KTlO2 (space group P63/mmc) by DFT-r2SCAN => a-axis lattice thermal conductivity at room temperature (r2SCAN, phonon BTE) 5.09 W/mK, κ_L along b at room temperature (r2SCAN, phonon BTE) 5.09 W/mK, lattice thermal conductivity along the c axis at room temperature (BTE, r2SCAN) 3.00 W/mK, phonon MFP at 50% of cumulative κ_L at room temperature from the Boltzmann transport equation with r2SCAN 12.5 nm, lattice contribution to the thermal conductivity at room temperature (directional average, single isotope per element, r2SCAN + BTE) 4.41 W/mK, τ_4ph⁻¹/τ_tot⁻¹ for heat-carrying modes (r2SCAN-BTE, T = 300 K) 6.0 %
ordered Hg₀.₅Zn₀.₅Se₀.₅S₀.₅ (space group R3m, No. 160) by DFT-r2SCAN => a-axis lattice thermal conductivity at room temperature (r2SCAN, phonon BTE) 2.36 W/mK, κ_L along b at room temperature (r2SCAN, phonon BTE) 2.36 W/mK, lattice thermal conductivity along the c axis at room temperature (BTE, r2SCAN) 1.21 W/mK, phonon MFP at 50% of cumulative κ_L at room temperature from the Boltzmann transport equation with r2SCAN 13.6 nm, lattice contribution to the thermal conductivity at room temperature (directional average, single isotope per element, r2SCAN + BTE) 2.00 W/mK, τ_4ph⁻¹/τ_tot⁻¹ for heat-carrying modes (r2SCAN-BTE, T = 300 K) 33.8 %
Sc2Ti2O7 (space group C2/m) by DFT-r2SCAN => a-axis lattice thermal conductivity at room temperature (r2SCAN, phonon BTE) 7.76 W/mK, κ_L along b at room temperature (r2SCAN, phonon BTE) 6.42 W/mK, lattice thermal conductivity along the c axis at room temperature (BTE, r2SCAN) 6.64 W/mK, phonon MFP at 50% of cumulative κ_L at room temperature from the Boltzmann transport equation with r2SCAN 42.5 nm, lattice contribution to the thermal conductivity at room temperature (directional average, single isotope per element, r2SCAN + BTE) 6.94 W/mK, τ_4ph⁻¹/τ_tot⁻¹ for heat-carrying modes (r2SCAN-BTE, T = 300 K) 13.2 %
SnAl₂CaAs₄ (space group I4̄2m, No. 121) by r²SCAN+rVV10 => a-axis lattice thermal conductivity at room temperature (r2SCAN, phonon BTE) 4.02 W/mK, κ_L along b at room temperature (r2SCAN, phonon BTE) 4.02 W/mK, lattice thermal conductivity along the c axis at room temperature (BTE, r2SCAN) 2.69 W/mK, phonon MFP at 50% of cumulative κ_L at room temperature from the Boltzmann transport equation with r2SCAN 14.5 nm, lattice contribution to the thermal conductivity at room temperature (directional average, single isotope per element, r2SCAN + BTE) 3.59 W/mK, τ_4ph⁻¹/τ_tot⁻¹ for heat-carrying modes (r2SCAN-BTE, T = 300 K) 10.8 %
In₂MgS₄ (space group Fd3̄m, No. 227) by r²SCAN+rVV10 => a-axis lattice thermal conductivity at room temperature (r2SCAN, phonon BTE) 7.03 W/mK, κ_L along b at room temperature (r2SCAN, phonon BTE) 7.03 W/mK, lattice thermal conductivity along the c axis at room temperature (BTE, r2SCAN) 7.03 W/mK, phonon MFP at 50% of cumulative κ_L at room temperature from the Boltzmann transport equation with r2SCAN 137.9 nm, lattice contribution to the thermal conductivity at room temperature (directional average, single isotope per element, r2SCAN + BTE) 7.05 W/mK, 4ph share of heat-carrying phonon scattering at room temperature in vdW-corrected r2SCAN 8.2 %
InGd₃O₆ (space group R3̄, No. 148) by r²SCAN+rVV10 (remark: without scattering by spins) => a-axis lattice thermal conductivity at room temperature (r2SCAN, phonon BTE) 11.94 W/mK, κ_L along b at room temperature (r2SCAN, phonon BTE) 11.94 W/mK, lattice thermal conductivity along the c axis at room temperature (BTE, r2SCAN) 10.20 W/mK, lattice contribution to the thermal conductivity at room temperature (directional average, single isotope per element, r2SCAN + BTE) 11.43 W/mK, lattice thermal conductivity along the most conductive direction at room temperature (BTE, r2SCAN) 11.94 W/mK
Cr₃BO₆ (space group Pnma, No. 62) by DFT-r2SCAN (remark: without scattering by spins) => a-axis lattice thermal conductivity at room temperature (r2SCAN, phonon BTE) 32.67 W/mK, κ_L along b at room temperature (r2SCAN, phonon BTE) 33.48 W/mK, lattice thermal conductivity along the c axis at room temperature (BTE, r2SCAN) 35.94 W/mK, lattice contribution to the thermal conductivity at room temperature (directional average, single isotope per element, r2SCAN + BTE) 34.59 W/mK, lattice thermal conductivity along the most conductive direction at room temperature (BTE, r2SCAN) 35.94 W/mK
ZnNa₂GeO₄ (space group Pc, No. 7) by DFT-r2SCAN => a-axis lattice thermal conductivity at room temperature (r2SCAN, phonon BTE) 6.72 W/mK, κ_L along b at room temperature (r2SCAN, phonon BTE) 5.07 W/mK, lattice thermal conductivity along the c axis at room temperature (BTE, r2SCAN) 7.34 W/mK, phonon MFP at 50% of cumulative κ_L at room temperature from the Boltzmann transport equation with r2SCAN 57.4 nm, lattice contribution to the thermal conductivity at room temperature (directional average, single isotope per element, r2SCAN + BTE) 6.53 W/mK, τ_4ph⁻¹/τ_tot⁻¹ for heat-carrying modes (r2SCAN-BTE, T = 300 K) 8.8 %
In₃YN₄ (space group Cm, No. 8) by DFT-r2SCAN => a-axis lattice thermal conductivity at room temperature (r2SCAN, phonon BTE) 43.32 W/mK, κ_L along b at room temperature (r2SCAN, phonon BTE) 52.46 W/mK, lattice thermal conductivity along the c axis at room temperature (BTE, r2SCAN) 38.68 W/mK, phonon MFP at 50% of cumulative κ_L at room temperature from the Boltzmann transport equation with r2SCAN 99.5 nm, lattice contribution to the thermal conductivity at room temperature (directional average, single isotope per element, r2SCAN + BTE) 44.64 W/mK, τ_4ph⁻¹/τ_tot⁻¹ for heat-carrying modes (r2SCAN-BTE, T = 300 K) 6.0 %
chalcopyrite-type LiPN₂ by DFT-r2SCAN => a-axis lattice thermal conductivity at room temperature (r2SCAN, phonon BTE) 42.30 W/mK, κ_L along b at room temperature (r2SCAN, phonon BTE) 42.30 W/mK, lattice thermal conductivity along the c axis at room temperature (BTE, r2SCAN) 46.84 W/mK, phonon MFP at 50% of cumulative κ_L at room temperature from the Boltzmann transport equation with r2SCAN 66.0 nm, lattice contribution to the thermal conductivity at room temperature (directional average, single isotope per element, r2SCAN + BTE) 45.86 W/mK, τ_4ph⁻¹/τ_tot⁻¹ for heat-carrying modes (r2SCAN-BTE, T = 300 K) 3.9 %
Zn2TeSe (space group R3m) by DFT-r2SCAN => a-axis lattice thermal conductivity at room temperature (r2SCAN, phonon BTE) 11.39 W/mK, κ_L along b at room temperature (r2SCAN, phonon BTE) 11.39 W/mK, lattice thermal conductivity along the c axis at room temperature (BTE, r2SCAN) 10.89 W/mK, phonon MFP at 50% of cumulative κ_L at room temperature from the Boltzmann transport equation with r2SCAN 98.6 nm, lattice contribution to the thermal conductivity at room temperature (directional average, single isotope per element, r2SCAN + BTE) 11.72 W/mK, τ_4ph⁻¹/τ_tot⁻¹ for heat-carrying modes (r2SCAN-BTE, T = 300 K) 16.0 %
Cd₃TeS₂ (space group Cc, No. 9) by DFT-r2SCAN => a-axis lattice thermal conductivity at room temperature (r2SCAN, phonon BTE) 4.30 W/mK, κ_L along b at room temperature (r2SCAN, phonon BTE) 3.75 W/mK, lattice thermal conductivity along the c axis at room temperature (BTE, r2SCAN) 4.55 W/mK, phonon MFP at 50% of cumulative κ_L at room temperature from the Boltzmann transport equation with r2SCAN 149.9 nm, lattice contribution to the thermal conductivity at room temperature (directional average, single isotope per element, r2SCAN + BTE) 4.25 W/mK, τ_4ph⁻¹/τ_tot⁻¹ for heat-carrying modes (r2SCAN-BTE, T = 300 K) 20.1 %
SrLiSbS₃ (space group P2₁/c, No. 14) by DFT-r2SCAN => a-axis lattice thermal conductivity at room temperature (r2SCAN, phonon BTE) 1.59 W/mK, κ_L along b at room temperature (r2SCAN, phonon BTE) 1.27 W/mK, lattice thermal conductivity along the c axis at room temperature (BTE, r2SCAN) 1.23 W/mK, phonon MFP at 50% of cumulative κ_L at room temperature from the Boltzmann transport equation with r2SCAN 17.4 nm, lattice contribution to the thermal conductivity at room temperature (directional average, single isotope per element, r2SCAN + BTE) 1.37 W/mK, τ_4ph⁻¹/τ_tot⁻¹ for heat-carrying modes (r2SCAN-BTE, T = 300 K) 6.4 %
langasite-type TaGa₃Ba₃Si₂O₁₄ by DFT-r2SCAN => a-axis lattice thermal conductivity at room temperature (r2SCAN, phonon BTE) 2.53 W/mK, κ_L along b at room temperature (r2SCAN, phonon BTE) 2.53 W/mK, lattice thermal conductivity along the c axis at room temperature (BTE, r2SCAN) 3.70 W/mK, phonon MFP at 50% of cumulative κ_L at room temperature from the Boltzmann transport equation with r2SCAN 47.2 nm, lattice contribution to the thermal conductivity at room temperature (directional average, single isotope per element, r2SCAN + BTE) 2.94 W/mK, τ_4ph⁻¹/τ_tot⁻¹ for heat-carrying modes (r2SCAN-BTE, T = 300 K) 6.7 %
CuY₂Ge₄O₁₂ (space group P1̄, No. 2) by DFT-r2SCAN (remark: without scattering by spins) => a-axis lattice thermal conductivity at room temperature (r2SCAN, phonon BTE) 3.95 W/mK, κ_L along b at room temperature (r2SCAN, phonon BTE) 3.84 W/mK, lattice thermal conductivity along the c axis at room temperature (BTE, r2SCAN) 3.82 W/mK, lattice contribution to the thermal conductivity at room temperature (directional average, single isotope per element, r2SCAN + BTE) 4.09 W/mK, lattice thermal conductivity along the most conductive direction at room temperature (BTE, r2SCAN) 4.73 W/mK
Sr2SeS (space group R-3m) by DFT-r2SCAN => a-axis lattice thermal conductivity at room temperature (r2SCAN, phonon BTE) 7.09 W/mK, κ_L along b at room temperature (r2SCAN, phonon BTE) 7.09 W/mK, lattice thermal conductivity along the c axis at room temperature (BTE, r2SCAN) 7.29 W/mK, phonon MFP at 50% of cumulative κ_L at room temperature from the Boltzmann transport equation with r2SCAN 32.3 nm, lattice contribution to the thermal conductivity at room temperature (directional average, single isotope per element, r2SCAN + BTE) 7.29 W/mK, τ_4ph⁻¹/τ_tot⁻¹ for heat-carrying modes (r2SCAN-BTE, T = 300 K) 9.9 %
Cu2SiS3 (space group Cmc21) by DFT-r2SCAN => a-axis lattice thermal conductivity at room temperature (r2SCAN, phonon BTE) 5.81 W/mK, κ_L along b at room temperature (r2SCAN, phonon BTE) 5.82 W/mK, lattice thermal conductivity along the c axis at room temperature (BTE, r2SCAN) 6.30 W/mK, phonon MFP at 50% of cumulative κ_L at room temperature from the Boltzmann transport equation with r2SCAN 209.1 nm, lattice contribution to the thermal conductivity at room temperature (directional average, single isotope per element, r2SCAN + BTE) 6.01 W/mK, τ_4ph⁻¹/τ_tot⁻¹ for heat-carrying modes (r2SCAN-BTE, T = 300 K) 14.6 % [measured: thermal conductivity = 2.3 W/(m K) (high-temperature allotrope, polycrystal, 298 K), thermal conductivity = 2.3 W/(m K) (high-temperature form, 300 K)]
Li₂Si₂O₅ (space group Ccc2, No. 37) by DFT-r2SCAN => a-axis lattice thermal conductivity at room temperature (r2SCAN, phonon BTE) 8.33 W/mK, κ_L along b at room temperature (r2SCAN, phonon BTE) 6.69 W/mK, lattice thermal conductivity along the c axis at room temperature (BTE, r2SCAN) 11.13 W/mK, phonon MFP at 50% of cumulative κ_L at room temperature from the Boltzmann transport equation with r2SCAN 76.1 nm, lattice contribution to the thermal conductivity at room temperature (directional average, single isotope per element, r2SCAN + BTE) 8.78 W/mK, τ_4ph⁻¹/τ_tot⁻¹ for heat-carrying modes (r2SCAN-BTE, T = 300 K) 15.0 %
InBiBa₂S₅ (space group Cmc2₁, No. 36) by r²SCAN+rVV10 => a-axis lattice thermal conductivity at room temperature (r2SCAN, phonon BTE) 2.80 W/mK, κ_L along b at room temperature (r2SCAN, phonon BTE) 1.02 W/mK, lattice thermal conductivity along the c axis at room temperature (BTE, r2SCAN) 1.17 W/mK, phonon MFP at 50% of cumulative κ_L at room temperature from the Boltzmann transport equation with r2SCAN 21.4 nm, lattice contribution to the thermal conductivity at room temperature (directional average, single isotope per element, r2SCAN + BTE) 1.67 W/mK, τ_4ph⁻¹/τ_tot⁻¹ for heat-carrying modes (r2SCAN-BTE, T = 300 K) 8.3 %
BaZr2O5 (space group C2/m) by DFT-r2SCAN => a-axis lattice thermal conductivity at room temperature (r2SCAN, phonon BTE) 1.35 W/mK, κ_L along b at room temperature (r2SCAN, phonon BTE) 2.36 W/mK, lattice thermal conductivity along the c axis at room temperature (BTE, r2SCAN) 1.67 W/mK, phonon MFP at 50% of cumulative κ_L at room temperature from the Boltzmann transport equation with r2SCAN 2.4 nm, lattice contribution to the thermal conductivity at room temperature (directional average, single isotope per element, r2SCAN + BTE) 1.78 W/mK, τ_4ph⁻¹/τ_tot⁻¹ for heat-carrying modes (r2SCAN-BTE, T = 300 K) 17.0 %
In₂BaP₂ (space group P2₁/m, No. 11) by DFT-r2SCAN => a-axis lattice thermal conductivity at room temperature (r2SCAN, phonon BTE) 2.41 W/mK, κ_L along b at room temperature (r2SCAN, phonon BTE) 4.41 W/mK, lattice thermal conductivity along the c axis at room temperature (BTE, r2SCAN) 1.62 W/mK, phonon MFP at 50% of cumulative κ_L at room temperature from the Boltzmann transport equation with r2SCAN 31.3 nm, lattice contribution to the thermal conductivity at room temperature (directional average, single isotope per element, r2SCAN + BTE) 2.81 W/mK, τ_4ph⁻¹/τ_tot⁻¹ for heat-carrying modes (r2SCAN-BTE, T = 300 K) 9.2 %
monoclinic CoAs₂ by r²SCAN+rVV10 => a-axis lattice thermal conductivity at room temperature (r2SCAN, phonon BTE) 28.71 W/mK, κ_L along b at room temperature (r2SCAN, phonon BTE) 33.26 W/mK, lattice thermal conductivity along the c axis at room temperature (BTE, r2SCAN) 31.43 W/mK, phonon MFP at 50% of cumulative κ_L at room temperature from the Boltzmann transport equation with r2SCAN 71.4 nm, lattice contribution to the thermal conductivity at room temperature (directional average, single isotope per element, r2SCAN + BTE) 29.74 W/mK, τ_4ph⁻¹/τ_tot⁻¹ for heat-carrying modes (r2SCAN-BTE, T = 300 K) 4.7 % [measured: thermal conductivity = 11.7 W/(m K) (polycrystal, 300 K, total thermal conductivity)]
Ta₈BaO₁₄ (space group Pbam, No. 55) by DFT-r2SCAN => a-axis lattice thermal conductivity at room temperature (r2SCAN, phonon BTE) 7.18 W/mK, κ_L along b at room temperature (r2SCAN, phonon BTE) 9.80 W/mK, lattice thermal conductivity along the c axis at room temperature (BTE, r2SCAN) 11.63 W/mK, phonon MFP at 50% of cumulative κ_L at room temperature from the Boltzmann transport equation with r2SCAN 98.6 nm, lattice contribution to the thermal conductivity at room temperature (directional average, single isotope per element, r2SCAN + BTE) 9.60 W/mK, τ_4ph⁻¹/τ_tot⁻¹ for heat-carrying modes (r2SCAN-BTE, T = 300 K) 2.6 %
SnMgCu₂Te₄ (space group I4̄2m, No. 121) by r²SCAN+rVV10 => a-axis lattice thermal conductivity at room temperature (r2SCAN, phonon BTE) 6.54 W/mK, κ_L along b at room temperature (r2SCAN, phonon BTE) 6.54 W/mK, lattice thermal conductivity along the c axis at room temperature (BTE, r2SCAN) 5.23 W/mK, phonon MFP at 50% of cumulative κ_L at room temperature from the Boltzmann transport equation with r2SCAN 113.7 nm, lattice contribution to the thermal conductivity at room temperature (directional average, single isotope per element, r2SCAN + BTE) 6.20 W/mK, τ_4ph⁻¹/τ_tot⁻¹ for heat-carrying modes (r2SCAN-BTE, T = 300 K) 18.1 %
SrSnS3 (space group Pnma) by r²SCAN+rVV10 => a-axis lattice thermal conductivity at room temperature (r2SCAN, phonon BTE) 1.81 W/mK, κ_L along b at room temperature (r2SCAN, phonon BTE) 4.08 W/mK, lattice thermal conductivity along the c axis at room temperature (BTE, r2SCAN) 1.99 W/mK, phonon MFP at 50% of cumulative κ_L at room temperature from the Boltzmann transport equation with r2SCAN 23.4 nm, lattice contribution to the thermal conductivity at room temperature (directional average, single isotope per element, r2SCAN + BTE) 2.65 W/mK, τ_4ph⁻¹/τ_tot⁻¹ for heat-carrying modes (r2SCAN-BTE, T = 300 K) 5.0 %
SnTi₂CaO₆ (space group Amm2, No. 38) by DFT-r2SCAN => a-axis lattice thermal conductivity at room temperature (r2SCAN, phonon BTE) 6.79 W/mK, κ_L along b at room temperature (r2SCAN, phonon BTE) 5.46 W/mK, lattice thermal conductivity along the c axis at room temperature (BTE, r2SCAN) 3.36 W/mK, phonon MFP at 50% of cumulative κ_L at room temperature from the Boltzmann transport equation with r2SCAN 21.5 nm, lattice contribution to the thermal conductivity at room temperature (directional average, single isotope per element, r2SCAN + BTE) 5.25 W/mK, τ_4ph⁻¹/τ_tot⁻¹ for heat-carrying modes (r2SCAN-BTE, T = 300 K) 5.5 %
Ca₂RaO₃ (space group P3̄m1, No. 164) by DFT-r2SCAN => a-axis lattice thermal conductivity at room temperature (r2SCAN, phonon BTE) 3.21 W/mK, κ_L along b at room temperature (r2SCAN, phonon BTE) 3.21 W/mK, lattice thermal conductivity along the c axis at room temperature (BTE, r2SCAN) 2.34 W/mK, phonon MFP at 50% of cumulative κ_L at room temperature from the Boltzmann transport equation with r2SCAN 7.4 nm, lattice contribution to the thermal conductivity at room temperature (directional average, single isotope per element, r2SCAN + BTE) 2.92 W/mK, τ_4ph⁻¹/τ_tot⁻¹ for heat-carrying modes (r2SCAN-BTE, T = 300 K) 10.4 %
CdZnSeS (space group R3m) by r²SCAN+rVV10 => a-axis lattice thermal conductivity at room temperature (r2SCAN, phonon BTE) 10.07 W/mK, κ_L along b at room temperature (r2SCAN, phonon BTE) 10.07 W/mK, lattice thermal conductivity along the c axis at room temperature (BTE, r2SCAN) 8.50 W/mK, phonon MFP at 50% of cumulative κ_L at room temperature from the Boltzmann transport equation with r2SCAN 90.2 nm, lattice contribution to the thermal conductivity at room temperature (directional average, single isotope per element, r2SCAN + BTE) 9.91 W/mK, τ_4ph⁻¹/τ_tot⁻¹ for heat-carrying modes (r2SCAN-BTE, T = 300 K) 24.0 %
ordered AgIn₀.₅Ga₀.₅Te₂ (space group I4̄, No. 82) by DFT-r2SCAN => a-axis lattice thermal conductivity at room temperature (r2SCAN, phonon BTE) 1.75 W/mK, κ_L along b at room temperature (r2SCAN, phonon BTE) 1.75 W/mK, lattice thermal conductivity along the c axis at room temperature (BTE, r2SCAN) 1.68 W/mK, phonon MFP at 50% of cumulative κ_L at room temperature from the Boltzmann transport equation with r2SCAN 119.8 nm, lattice contribution to the thermal conductivity at room temperature (directional average, single isotope per element, r2SCAN + BTE) 1.73 W/mK, τ_4ph⁻¹/τ_tot⁻¹ for heat-carrying modes (r2SCAN-BTE, T = 300 K) 23.3 %
zinc blende CdSe (space group F4̄3m, No. 216) by DFT-r2SCAN => a-axis lattice thermal conductivity at room temperature (r2SCAN, phonon BTE) 8.27 W/mK, κ_L along b at room temperature (r2SCAN, phonon BTE) 8.27 W/mK, lattice thermal conductivity along the c axis at room temperature (BTE, r2SCAN) 8.27 W/mK, phonon MFP at 50% of cumulative κ_L at room temperature from the Boltzmann transport equation with r2SCAN 195.3 nm, lattice contribution to the thermal conductivity at room temperature (directional average, single isotope per element, r2SCAN + BTE) 8.53 W/mK, τ_4ph⁻¹/τ_tot⁻¹ for heat-carrying modes (r2SCAN-BTE, T = 300 K) 37.0 % [measured: CdSe (hexagonal, P63mc): thermal conductivity = 6.9 W/(m K) (single crystal, along c); CdSe (hexagonal, point group 6mm, P63mc): thermal conductivity = 6.2 W/(m K) (single crystal, in the basal plane, 293 K)]
ordered Cd₀.₈Zn₀.₂Te (space group R3m, No. 160) by DFT-r2SCAN => a-axis lattice thermal conductivity at room temperature (r2SCAN, phonon BTE) 3.88 W/mK, κ_L along b at room temperature (r2SCAN, phonon BTE) 3.88 W/mK, lattice thermal conductivity along the c axis at room temperature (BTE, r2SCAN) 3.63 W/mK, phonon MFP at 50% of cumulative κ_L at room temperature from the Boltzmann transport equation with r2SCAN 100.6 nm, lattice contribution to the thermal conductivity at room temperature (directional average, single isotope per element, r2SCAN + BTE) 3.85 W/mK, τ_4ph⁻¹/τ_tot⁻¹ for heat-carrying modes (r2SCAN-BTE, T = 300 K) 24.8 %
half-Heusler BiNiEr by DFT-r2SCAN => a-axis lattice thermal conductivity at room temperature (r2SCAN, phonon BTE) 11.90 W/mK, κ_L along b at room temperature (r2SCAN, phonon BTE) 11.90 W/mK, lattice thermal conductivity along the c axis at room temperature (BTE, r2SCAN) 11.90 W/mK, phonon MFP at 50% of cumulative κ_L at room temperature from the Boltzmann transport equation with r2SCAN 36.9 nm, lattice contribution to the thermal conductivity at room temperature (directional average, single isotope per element, r2SCAN + BTE) 12.02 W/mK, τ_4ph⁻¹/τ_tot⁻¹ for heat-carrying modes (r2SCAN-BTE, T = 300 K) 6.7 %